First-principles data

Experiment gives SnSe (alpha-SnSe, GeS type, orthorhombic Pnma) a bulk modulus of 31.1 GPa (synchrotron powder XRD in DAC). With PBEsol, we obtain for rock-salt SnSe [#225] a bulk modulus B of 57 GPa.
Measurements on Ga2RhLi (Fm-3m) find a = 6.007 Å (filled CaF2 type). Calculations on Ga2RhLi [#225] with r2SCAN yield an a-axis lattice constant of 6.007 angstrom, a mass density of 7.639 g/cm³ and an avg. NN distance r_NN of 2.601 angstrom.
Calculations on Sn3S4Se2 [Cm] with PBE+D3(BJ) yield a V/N of 23.5 Å³/atom.
With rev-vdW-DF2, we obtain for h-BN [#194] (+0.5% biaxial strain in the (0001) plane) a ΔE vs. the undeformed cell of 1.399 meV per atom and a mean in-plane stress (negative in compression) of 5.275 GPa.
With optB88-vdW, we obtain for MoW2TiS8 [#156] an E_form of -1.13 eV atom⁻¹.
Calculations on AlIn2N3 [#71] (on the lattice of Sc2AlN3) with LDA (VWN) yield a calculated E_g of 1.40 eV.
Calculations on C3GeSi6 [R3m] with PET-MAD-S 1.6 (machine-learned potential) yield a Hill-averaged shear modulus G_H of 82.00 GPa, a Hill-averaged Young's modulus of 201.4 GPa, a c11 of 206.8 GPa, a c12 of 52.33 GPa, a c13 of 73.53 GPa and a c33 of 334.5 GPa.
Calculations on B1 CdTe with r2SCAN yield a density of states N(E) averaged over approximately E_F ± 0.2 eV of 0.335 states/eV per atom and a Fermi-surface average of v_F of 5.188 10⁵ m/s.